Calculated properties

| compound | symmetry | system | method | remark | result | lab value |
|---|---|---|---|---|---|---|
| Pb6SnSe7 | I4/mmm | -2% uniaxial strain along [001] | GFN1-xTB (tight binding) | - | atomic volume 24.9 Å^3/atom | - |
| YAlN2 | P4/mmm | - | GGA-PBE | - | atomic volume 12.2 Å^3/atom | - |
| HfSn2GeO8 | P2/m | - | MACE-MPA-0+D3(BJ) (machine-learned potential) | - | compression modulus 195 GPa | - |
| YSn2Pb | P4/mmm | - | GGA-PBEsol | doubtful: it includes the strain energy of another functional's geometry | ΔH_f -0.45 eV/atom | - |
| Sr2ZrTiO6 | P4/mmm | - | GGA-PBEsol | doubtful | hole effective mass (harmonic mean over directions) 1.247 m0 | - |
| Co4HfZrGe4 | Cmmm | - | GGA-PBE | - | near-Fermi-level density of states (DOS, window half-width ≈ 0.2 eV) 0.666 states/eV per atom | - |
| TiMoS2Te2 | P3m1 | - | MS2 | - | near-Fermi-level density of states (DOS, window half-width ≈ 0.2 eV) 0.306 states/eV per atom | - |
| InTe2 | P-3m1 | +2% biaxial strain in the (001) plane | PW91 | - | atomic volume 32.0 Å^3/atom | - |
| ZrSi5C4Ge2 | Pmm2 | - | PET-OMat-S (machine-learned potential) | - | compression modulus 130 GPa | - |
| V3Mn3Sn2 | Amm2 | +1.6% biaxial strain in the (001) plane | WC | - | net magnetization 0.36 μB per atom | - |
| monoclinic CuMnO2 | - | +0.75% uniaxial strain along [010] | GGA-PBE | - | theoretical VBM–CBM gap 0.00 eV | - |
| manganese(II) sulfide | P6_3/mmc | -0.8% uniaxial strain along [11-20] | GGA-PBE | - | atomic volume 16.0 Å^3/atom | unstrained MnS (F-43m): volume = 21.95 Å³/atom (diffraction) |
| Sn2CoZnS4 | P4/mmm | on the lattice of Pb2CoZnS4 | GGA-PBEsol | doubtful | net magnetization 0.22 μB per atom | - |
| Mg4Sn2SiGeO12 | R3 | - | MACE-MPA-0 (machine-learned potential) | - | Voigt–Reuss–Hill shear modulus 102.2 GPa; modulus of elasticity (Hill average) 258.3 GPa; elastic stiffness coefficient c11 330.7 GPa; elastic stiffness coefficient c12 120.2 GPa; elastic stiffness coefficient c13 109.3 GPa; elastic stiffness coefficient c33 300.7 GPa | - |
| MoNbAl6 | C2/m | at 8 GPa | GGA-PBEsol | - | atomic volume 14.5 Å^3/atom | - |
| BaPbHfZrO6 | Pmmm | +2% uniaxial strain along [010], other dimensions held | GGA-PBEsol | doubtful | hole effective mass (harmonic mean over directions) 1.546 m0 | - |
| 3C-aluminum nitride | - | +1% biaxial strain in the (111) plane | GGA-PBE | - | a 4.431 Å; calculated density 3.130 g/cm³; mean nearest-neighbor separation 1.910 Å; shortest center-to-vertex distance in the N coordination polyhedron 1.910 Å; distance from nitrogen to the furthest atom in its first coordination sphere 1.921 Å; (111) out-of-plane strain -0.341 % | unstrained AlN (point group 6mm, P63mc): density = 3.26 g/cm³; unstrained AlN (zincblende, F-43m): a = 4.38 Å (metastable polytype) |
| ScAlN2 | P4/mmm | - | GGA-PBE | - | Voigt–Reuss–Hill shear modulus 168.4 GPa; modulus of elasticity (Hill average) 400.1 GPa; elastic stiffness coefficient c11 465.4 GPa; elastic stiffness coefficient c12 49.88 GPa; elastic stiffness coefficient c13 130.0 GPa | - |
| alpha-tin monoselenide | - | - | rev-vdW-DF2 | - | atomic volume 27.4 Å^3/atom | SnSe (Fm-3m): volume = 27.27 Å³/atom (diffraction) |
| CdZnS2 | P3m1 | - | GGA-PBE | - | atomic volume 23.1 Å^3/atom | - |
| Ba2LuVO6 | Fm-3m | - | PBE+U | - | largest on-site spin moment 0.000 μB | - |
| SnSiGeO6 | P1 | - | GGA-PBEsol | - | theoretical minimum direct band gap 3.046 eV | - |
| LaCeB8C4 | I4/mmm | - | PET-OMat-S (machine-learned potential) | - | elastic stiffness coefficient c44 76.24 GPa | - |
| ZrSnS4 | - | sheet, +2% uniaxial strain in its plane, at right angles to a shortest lattice vector | GGA-PBE | without LO-TO splitting | ω_max(Γ) 332 cm-1 | - |